Computed values

GaVO<sub>4</sub> in C2/m, no. 12 by optB88-vdW (remark: doubtful: it includes the strain energy of another functional's geometry) -> energy of formation -2.30 eV per atom
HfTi<sub>4</sub>C<sub>2</sub>N<sub>3</sub> in R3m, no. 160, substitutional P impurity at the C site (P<sub>C</sub>) (next to 6 Ti), 1 in 8 by DFT-HSE06 -> density of states within about 0.4 eV of the Fermi level 0.260 states/eV per atom
NbMoSi in Pnma, no. 62, (001) facet, 16.1 Å film by WC -> density of states within about 0.2 eV of the Fermi level 0.812 states/eV per atom
ilmenite NiTiO<sub>3</sub> by BEEF-vdW -> net moment 0.40 μB per atom [observed: saturation moment per atom = 0.446 μB (in a saturating field, 1.5 K, pulsed-field magnetisation)]
Ag6SiSO8 in I41/amd, Hg substituting for Ag (5-fold site), 1 in 12 by DFT-PBEsol -> substitution energy 0.01 eV
BaPbUCoO<sub>6</sub> in F-43m, no. 216 by DFT-PBEsol -> density 8.861 g/cm³, mean distance to the nearest neighbour 2.203 Å, lattice constant a 8.207 Å, mean distance from Ba to its 12 nearest neighbours 2.902 Å, mean distance from Pb to its 12 nearest neighbours 2.902 Å
RaPo<sub>3</sub> in P4/mbm, no. 127, (100) facet, 8.2 Å film by BEEF-vdW -> calculated band gap 0.80 eV
V<sub>4</sub>CrMn<sub>3</sub> in P4/mmm, no. 123, (110) facet, 6.0 Å film by DFT-r2SCAN (remark: doubtful) -> density of states within about 0.2 eV of the Fermi level 0.758 states/eV per atom, spin polarisation near the Fermi level -2.92 %, largest spin moment on one atom 3.157 μB
GdCd<sub>2</sub> in P6/mmm, no. 191, (11-20) facet, 9.8 Å film by DFT-HSE06 -> calculated band gap 0.00 eV
Rb<sub>2</sub>CdSnTe<sub>4</sub> in I-42m, no. 121, (100) facet, 8.8 Å film by DFT-HSE06 -> calculated smallest direct gap 2.184 eV
Pt<sub>2</sub>PdNi<sub>4</sub> in R3m, no. 160, (11-20) facet, 6.6 Å film by DFT-r2SCAN -> mean distance to the nearest neighbour 2.464 Å, distance between the film's outermost nuclei 5.396 Å, shortest distance between two atoms 2.296 Å
BeHgS<sub>2</sub> in Pmn2<sub>1</sub>, no. 31, (100) facet, 5.5 Å film by DFT-HSE06 -> calculated smallest direct gap 3.103 eV
NbCr in Pm-3m, no. 221 by DFT-PBEsol -> density of states within about 0.4 eV of the Fermi level 0.992 states/eV per atom
MgCu<sub>5</sub> in R32, no. 155, (10-10) facet, 5.2 Å film by MACE-MPA-0 (machine-learned potential) -> surface energy 1.25 J/m²
Mg7In in Fm-3m, neutral In vacancy, 64-atom cell by DFT-HSE06 (remark: doubtful) -> density of states within about 0.4 eV of the Fermi level 0.354 states/eV per atom
ordered In<sub>0.5</sub>Ga<sub>0.5</sub>Sn in P4/mmm, no. 123, substitutional Cd impurity at the Ga site (Cd<sub>Ga</sub>), 1 in 8 by DFT-PBEsol (remark: doubtful: the cells may differ in a second way, such as a distortion that only some of them made, so their differences needn't come from the stated change) -> density of states within about 0.4 eV of the Fermi level 0.470 states/eV per atom